GeSnO4 (Cmmm) by SCAN => theoretical Eg^dir 1.548 eV
CsBaI3 (Pnma) by PBE0@PBE => theoretical Eg^dir 5.432 eV
ZnCdSeTe (P3m1) by HSE06@PBE => theoretical Eg^dir 1.559 eV
SrMg2N2 (P-3m1), -3.6% biaxial strain in the (0001) plane by GGA-PBEsol => theoretical Eg^dir 1.681 eV
Sn2SSe3 (P3m1), at 6 GPa by GW (G0W0 from PBE) => theoretical Eg^dir 0.814 eV
rock-salt BaS (Fm-3m) by GW (G0W0 from PBE) => theoretical Eg^dir 3.662 eV; vs measured: smallest direct gap = 3.94 eV (NaCl structure, 2 K, at X)
BaSrOSe (P4/mmm), at 2 GPa by GGA-PBE => theoretical Eg^dir 1.708 eV
Ga4AsP3 (P-43m), -1.2% uniaxial strain along [110] by LDA => theoretical Eg^dir 0.990 eV
ScCuF4 (R-3m) by GGA-PBE => theoretical Eg^dir 0.756 eV
Si2GeN4 (P1), under uniaxial strain of +1% in the [010] direction, other dimensions fixed by HSE06@PBE => theoretical Eg^dir 5.205 eV
NbTaLi2O6 (C2), -2% axial strain in the [010] direction by PBE0@PBE => theoretical Eg^dir 6.491 eV
InGaO3 (R-3), -0.8% uniaxial strain along [1-100] by HSE => theoretical Eg^dir 3.279 eV; vs measured: unstrained InGaO3 (β-Ga2O3 type, C2/m): band gap = 3.3 eV (approximate)
ZnMgAsF (P3m1), P = 4 GPa by PBE+D3(BJ) => theoretical Eg^dir 1.096 eV
K3TeF (Pm-3m), ε_biax = +2.4% in the (001) plane, all other strains zero by PBE+D3(BJ) => theoretical Eg^dir 2.266 eV
TiPbO3 (Pm-3m), same cell size and shape as PbZrO3 by HSEsol => theoretical Eg^dir 2.821 eV
ScGe2NbO6 (Amm2), (001) plane strained biaxially by -2% by HSE => theoretical Eg^dir 4.080 eV
cubic SnBaO3 by HSE06@PBE => theoretical Eg^dir 2.983 eV; vs measured: smallest direct gap = 3.57 eV (cubic perovskite, single crystal, 300 K, STEM-EELS)
SnGeSeTe (Pmn21), +1.5% uniaxial strain along [100], other dimensions held by HSE06@PBE => theoretical Eg^dir 0.898 eV
monoclinic WO3 (P21/c), -1.6% uniaxial strain along [001] by revTPSS (remark: doubtful: the cells may differ in a second way, such as a distortion that only some of them made, so their differences needn't come from the stated change) => theoretical Eg^dir 1.363 eV; vs measured: unstrained WO3 (P21/c): smallest direct gap = 3.5 eV (direct optical gap, photoelectrochemical)
HfBa3O5 (I4/mcm) by RPBE => theoretical Eg^dir 2.803 eV
NaI (Fm-3m), +2.4% biaxial strain in the (001) plane by GW (G0W0 from LDA) => theoretical Eg^dir 5.562 eV; vs measured: unstrained NaI (Fm-3m): optical gap = 5.6 eV (lowest absorption peak)
Y3BiO4Se2 (Amm2), -0.5% biaxial strain in the (010) plane by r2SCAN+rVV10 => theoretical Eg^dir 2.571 eV
AgK2SbBr6 (Fm-3m) by GLLB-SC => theoretical Eg^dir 2.625 eV
CuY2CsS4 (Cmcm) by GGA-PBEsol => theoretical Eg^dir 1.018 eV
HfZrPb2O6 (R3m) by revPBE => theoretical Eg^dir 3.101 eV
Zn3CdO4 (Amm2) by PBE+D4 => theoretical Eg^dir 0.367 eV; vs measured: Zn3CdO4 (alloy, P63mc): band gap = 2.46 eV (film, near-band-edge luminescence)
Hf2PbBaO6 (P4/mmm), ε_biax = -3% in the (001) plane, all other strains zero by PBE0@PBE => theoretical Eg^dir 5.587 eV
SnSb2Te4, two-dimensional structure, +1% equibiaxial in-plane strain by GGA-PBE => theoretical Eg^dir 0.767 eV
AlScCO (R-3m) by HSE => theoretical Eg^dir 2.412 eV
CaSr2F6 (Immm) by GGA-PBE => theoretical Eg^dir 7.176 eV
ZnCdTe2 (Pmn21), (001) plane strained biaxially by +1% by GLLB-SC => theoretical Eg^dir 1.481 eV
wurtzite AlAs (P63mc) by GGA-PBE => theoretical Eg^dir 1.771 eV; vs measured: AlAs (F-43m): smallest direct gap = 3.1 eV